Simulation summary

According to GGA-PBE, cubic TiSnO3 (space group Pm-3m) has a calculated band gap E_g of 1.11 eV. As measured, TiSnO3 (R-3) has a band gap of 1.82 eV (powder, diffuse reflectance).
According to r²SCAN, C₂Co₃Ga₂Mn₇ (space group I4/mmm) has a site magnetic moment (max.) of 3.02 μB, a volume magnetization μ_0M of 1.42 T, a magnitude of the spin polarization at the Fermi level of 5 % and a min(E_non-FM) − E_FM of -6.1 meV per magnetic atom.
At the r2SCAN+rVV10 level, GaI₆Li₃ (space group C2/m) shows a mean atomic volume of 37.0 Å3/atom.
At the r²SCAN level, MnSe₂Zn (space group P4̄m2) shows a mean atomic volume of 23.8 Å3/atom.
At the r²SCAN level, H₆MgNa₂Pd (space group Fm3̄m) shows a crystallographic density D_x of 2.92 g cm⁻³, a crystal binding energy relative to isolated atoms of 2.40 eV atom⁻¹ and a density of states at the Fermi level of 0.153 per eV per atom.
According to HSE, MgN₃TaZn (space group C2/m) has an E_f of -0.80 eV atom⁻¹.
At the r2SCAN+rVV10 level, Ni₂Si₂Ta (space group I4/mmm) shows a magnetic moment per atom of 0.00 Bohr magnetons per atom.
At the r2SCAN+rVV10 level, AgAlS₂ (space group P3m1) shows an E_f of -0.85 eV atom⁻¹.
According to r2SCAN+rVV10, GeN₂Na₂ (space group Pbcn) (spin polarization neglected) has a mean atomic volume of 13.5 Å3/atom.
At the HSE level, alpha-MnNaO₂ shows a site magnetic moment (max.) of 3.29 μB, a volume magnetization μ_0M of 0.00 T and a min(E_non-FM) − E_FM of -54 meV per magnetic atom. In the lab, MnNaO2 (C2/m) shows an ordered moment of 2.92 μB (for Mn).
According to r2SCAN+rVV10, MgO₃V (space group Cmcm) has a site magnetic moment (max.) of 0.71 μB, a volume magnetization μ_0M of 0.00 T and a min(E_non-FM) − E_FM of -1 meV per magnetic atom.
At the r²SCAN level, Au₆CaY₃ (space group P4/mmm) shows a crystallographic density D_x of 11.31 g cm⁻³, an E_compound − E_competing phases of 68 meV/atom, a crystal binding energy relative to isolated atoms of 4.34 eV atom⁻¹ and a density of states at the Fermi level of 0.51 per eV per atom.